First-principles data

Within r2SCAN meta-GGA, LaAlGe (I4_1md) is found to have a magnetic moment of 0.00 μ_B/atom.
Within r2SCAN+rVV10, HfCl (R-3m) is found to have a formation energy of -1.54 eV/atom.
Within PET-MAD, a (10-10) slab of hexagonal PtPb is found to have a MLIP transition-state energy for H2S dissociation on MLIP-relaxed structures of -0.20 eV, a MLIP molecular adsorption energy of H2S (MLIP-relaxed structures) of -0.46 eV and a machine-learned force field (MLFF) energy of side-by-side H2S dissociation products at MLFF-optimized geometries of -1.33 eV.
Within r2SCAN meta-GGA, Eu2CuAsF2 (R3m) (remark: the magnetic order is undecided) is found to have a maximum local magnetic moment of 6.69 μ_B, a Js of 1.44 T, an abs(P(EF)) of 98 % and a lowest energy among non-FM spin configurations, referenced to FM of 2 meV per magnetic atom.
A (1 1 0) slab of Heusler LaAu2In (Fm-3m) was studied in DFT (PBE), where its surface energy γ equals 0.76 J m-2.
Li3SrAlS4 (I222) was studied in r2SCAN+rVV10, where its atomic volume equals 19.2 Å³ per atom.
Within r2SCAN meta-GGA, EuSiF6 (R-3m) is found to have a Wulff-averaged surface energy of 0.39 J m-2, a Wulff area fraction of the main facet family of 74 %, a flatness of the crystal's equilibrium form of 1, an elongation of the equilibrium crystal shape of 2.02, a sphericity Ψ of the equilibrium particle shape of 0.85 and a formation energy of a 5 nm nanoparticle of -3.707 eV/atom.
CaMgF4 (I4_1/a) was studied in r2SCAN meta-GGA, where its formation energy equals -3.98 eV/atom.
Within r2SCAN meta-GGA, AcPdGe (P-6m2) is found to have a ρ of 9.02 g/cc, a signed distance to the hull of all other phases (positive above) of -42 meV atom⁻¹, an atomization energy per atom of 4.80 eV/atom and a density of states at the Fermi level of 0.79 per eV per atom.
Within r2SCAN meta-GGA, LaRh (P6_3/mmc) is found to have a ρ of 8.11 g/cc, an atomization energy per atom of 5.49 eV/atom and a density of states at the Fermi level of 0.331 per eV per atom.
double perovskite Ba2SmSbO6 was studied in the free ion's multiplets, where its effective paramagnetic moment μ_eff of the isolated f-electron ion at 300 K equals 1.6 μ_B.
⅔ H + ⅓ SH on Si(111) at +1% strain was studied in VASP (HSE06), where its electron affinity χs equals 4.09 eV.
Cd-doped (10^19 cm⁻³) GaSb alloyed with 10% AlSb and grown at 525 °C with an anion share of 0.2 was studied in VASP (PBEsol with hybrid band edges), where its log₁₀ of the free-hole density nh in cm⁻³ equals 19.00, its base-10 logarithm of the compensating charge per cubic centimeter equals 14.97 and its thermodynamic supersaturation equals -0.0646 eV.
PdTlPbBi (Cmc2_1) (NM calculation) was studied in r2SCAN+rVV10, where its ρ equals 11.65 g/cc, its atomization energy per atom equals 3.24 eV/atom and its density of states at the Fermi level equals 0.475 per eV per atom.
Within DFT (PBEsol), Li2SiO3 (C222_1) is found to have an atomic volume of 9.7 Å³ per atom. Experiment gives Li2SiO3 (Cmc21) a volume of 9.83 Å³/atom (298 K, diffraction).
ThSb (Pm-3m) was studied in r2SCAN meta-GGA, where its magnetic moment equals 0.35 μ_B/atom.